Formula	Space group	Case	experiment	Functional	Result
PaN₂	C2/c, #15	-	-	DFT (r2SCAN)	crystallographic density Dx 9.66 g cm⁻³; energy relative to competing phases 865 meV atom⁻¹; atomization energy per atom 6.17 eV per atom; N(EF) 0.37 per eV per atom
K4PdSe4S	Pmm2	-	-	r2SCAN+rVV10	formation enthalpy -0.98 eV per atom
TiSe	P6₃/mmc, #194	-	-	DFT (PBEsol)	net magnetic moment μ 0.00 μB/atom
Ti3Mn3GeAs2	P-62m	-	-	DFT (r2SCAN)	crystallographic density Dx 6.50 g cm⁻³; energy relative to competing phases -1 meV atom⁻¹; atomization energy per atom 4.41 eV per atom; N(EF) 0.44 per eV per atom
Cs₂PuO₄	I4/mmm, #139	-	-	DFT (r2SCAN)	largest atom-resolved magnetic moment 1.90 Bohr magnetons; magnetization 0.00 T; energetic preference for ferromagnetism over the lowest-lying alternative ordering -16 meV per magnetic atom
ReN₂	P2₁/c, #14	-	-	DFT (r2SCAN)	crystallographic density Dx 13.26 g cm⁻³; N(EF) 0.032 per eV per atom
Ba₂Rh₄CdGa	P3̄m1, #164	-	-	r2SCAN+rVV10	formation enthalpy -0.30 eV per atom
Li₃B₁₃N₁₄	Pm, #6	-	-	r2SCANh	formation enthalpy -1.26 eV per atom
Mg2TcO4	Imm2	-	-	DFT (r2SCAN)	formation enthalpy -2.42 eV per atom
K₂GeF₆	P3̄m1, #164	-	volume = 14.13 Å³/atom (diffraction)	hybrid DFT (HSE06)	V/N 14.7 Å3/atom
BaFeAlTe₄	Imm2, #44	-	-	DFT (r2SCAN)	net magnetic moment μ 0.00 μB/atom
Sc₂Te₄O₁₁	C2/c, #15	-	-	DFT (r2SCAN)	V/N 13.4 Å3/atom
SrInGaAs₂	P3̄m1, #164	-	-	r2SCAN+rVV10	formation enthalpy -0.77 eV per atom
Ba₂IrAuGe₂	P2₁, #4	-	-	DFT (PBE)	formation enthalpy -0.66 eV per atom
CaVP2Se6	P-1	-	-	r2SCAN+rVV10	formation enthalpy -0.80 eV per atom
ordered CsBa₀.₅Sr₀.₅Cl₃	P2₁/c, #14	NSP calculation	-	DFT (r2SCAN)	crystallographic density Dx 3.09 g cm⁻³; atomization energy per atom 3.93 eV per atom
Sc₃MgFe₂Si₄	Cm, #8	-	-	DFT (r2SCAN)	crystallographic density Dx 3.90 g cm⁻³; energy relative to competing phases 72 meV atom⁻¹; atomization energy per atom 4.74 eV per atom; N(EF) 0.47 per eV per atom
K₅Nb(CN)₈	P31m, #157	-	K5Nb(CN)8 (I-4): volume = 17.67 Å³/atom (diffraction)	DFT (r2SCAN)	V/N 21.1 Å3/atom
Tl₂Cu₂TiS₄	P4₂/mcm, #132	-	-	hybrid DFT (HSE06)	calculated E_gap 1.76 eV
Ba₄Pt₂Sn	I4̄2d, #122	-	-	hybrid DFT (HSE06)	calculated lowest direct bandgap 0.49 eV
antiperovskite Ni₃CdN	-	-	volume = 11.40 Å³/atom (diffraction)	r2SCAN+rVV10	V/N 11.0 Å3/atom
1H-CaAlSi	P6̄m2, #187	-	-	DFT (r2SCAN)	V/N 22.3 Å3/atom
Au₅S₂Br	Cmme, #67	-	-	hybrid DFT (HSE06)	calculated lowest direct bandgap 2.55 eV
chalcopyrite CuAlS2	I-42d	-	density = 3.47 g/cm³ (chalcopyrite)	r2SCAN+rVV10	crystallographic density Dx 3.53 g cm⁻³; energy relative to competing phases -53 meV atom⁻¹; atomization energy per atom 4.48 eV per atom
SrTeO3	P63mc	-	-	DFT (PBE)	formation enthalpy -1.88 eV per atom
TlAgF6	P4/mnc	-	-	hybrid DFT (HSE06)	calculated E_gap 3.15 eV
MnNi₃C	Pm3̄m, #221	-	-	DFT (PBE)	net magnetic moment μ 1.08 μB/atom
AgCuO₂	C2/m, #12	-	-	DFT (r2SCAN)	crystallographic density Dx 7.03 g cm⁻³; energy relative to competing phases 28 meV atom⁻¹; atomization energy per atom 3.59 eV per atom; N(EF) 0.15 per eV per atom
CaZnOS	R3m, #160	-	-	r2SCANh	V/N 17.4 Å3/atom
HfZrNb₂Ge	I4/mmm, #139	-	-	DFT (r2SCAN)	net magnetic moment μ 0.00 μB/atom
CaCu3O4	Pm-3n	-	-	DFT (PBE)	crystallographic density Dx 5.56 g cm⁻³; energy relative to competing phases -24 meV atom⁻¹; atomization energy per atom 4.31 eV per atom; N(EF) 0.42 per eV per atom
TaFe3	Fm-3m	-	-	DFT (r2SCAN)	crystallographic density Dx 11.18 g cm⁻³; energy relative to competing phases 47 meV atom⁻¹; atomization energy per atom 5.50 eV per atom; N(EF) 0.58 per eV per atom